Mg6ZnS7 (space group R-3m), +1% uniaxial strain along [0001]
functional: PET-OMat-S+D3(BJ) (machine-learned potential)
cell volume per atom: 17.0 Å³ per atom

TlGaPAs (space group P2221)
functional: DFT-PBEsol
cell volume per atom: 24.8 Å³ per atom

LaB2C2 (space group P4/mbm), +1% uniaxial strain along [110]
functional: DFT-PBEsol
cell volume per atom: 11.4 Å³ per atom
lab value: unstrained LaB2C2 (P4/mbm): volume 11.55 Å³/atom (diffraction)

ZrNbCN (space group P4/mmm), -1% uniaxial strain along [001]
functional: DFT (r2SCAN)
cell volume per atom: 11.7 Å³ per atom

CaGa4O7 (space group C2/c)
functional: GFN1-xTB (tight binding)
cell volume per atom: 13.3 Å³ per atom
lab value: volume 13.36 Å³/atom (diffraction)

SiO2 (space group P6322)
functional: Vashishta (force field)
cell volume per atom: 15.1 Å³ per atom
lab value: SiO2 (P3221): volume 12.55 Å³/atom (diffraction)

TaV2 Laves phase (space group Fd-3m), -1% uniaxial strain along [001]
functional: DFT-PBEsol
cell volume per atom: 14.6 Å³ per atom
lab value: unstrained TaV2 (Fd-3m): volume 15.29 Å³/atom (diffraction)

LuIn2Ga (space group P4/mmm), +0.8% uniaxial strain along [100]
functional: SevenNet-0 (machine-learned potential)
cell volume per atom: 22.8 Å³ per atom

ScGaO3 (space group Pnma), -1.5% uniaxial strain along [001]
functional: PET-MAD-S 1.6 (machine-learned potential)
cell volume per atom: 10.0 Å³ per atom

Hf2TiVO8 (space group Pm)
functional: PET-OMat-S (machine-learned potential)
cell volume per atom: 18.8 Å³ per atom

GaIn2AlO6 (space group R3)
functional: DFT (r2SCAN)
cell volume per atom: 10.8 Å³ per atom

Ga6P5As (space group C222)
functional: WC
cell volume per atom: 21.0 Å³ per atom

rocksalt GeSe, at 2 GPa
functional: DFT (r2SCAN)
cell volume per atom: 21.5 Å³ per atom
lab value: GeSe (Pnma) at ambient pressure: volume 22.57 Å³/atom (diffraction)

MgGa2SiO6 (space group P-6m2)
functional: PET-MAD-S 1.6 (machine-learned potential)
cell volume per atom: 10.1 Å³ per atom

FePtNi6 (space group P4/mmm), -0.75% uniaxial strain along [001]
functional: EAM (force field)
cell volume per atom: 11.2 Å³ per atom

GaYN2 (space group P-4m2)
functional: DFT (r2SCAN)
cell volume per atom: 14.6 Å³ per atom

ordered Sn0.125Si0.875 (space group P-43m)
functional: GFN1-xTB (tight binding)
cell volume per atom: 23.0 Å³ per atom

TiCoSi4 (space group F222), at 20 GPa
functional: rev-vdW-DF2
cell volume per atom: 11.7 Å³ per atom

CdFeSSe (space group Cm)
functional: DFT-PBEsol
cell volume per atom: 22.7 Å³ per atom

SnS2 (space group P42/mnm)
functional: DFT-PBEsol
cell volume per atom: 23.3 Å³ per atom

Co3NiSi8 (space group R-3m), -2% uniaxial strain along [1-100]
functional: PET-OMAD-S (machine-learned potential)
cell volume per atom: 12.5 Å³ per atom

NiPt (space group R-3m), at 1.5 GPa
functional: DFT-PBE
cell volume per atom: 13.5 Å³ per atom

ordered Sn0.5Ge0.5 (space group P3m1)
functional: DFT-PBEsol
cell volume per atom: 28.6 Å³ per atom

ordered Ta0.5Nb0.5Co3 (space group P-6m2)
functional: DFT (r2SCAN)
cell volume per atom: 11.7 Å³ per atom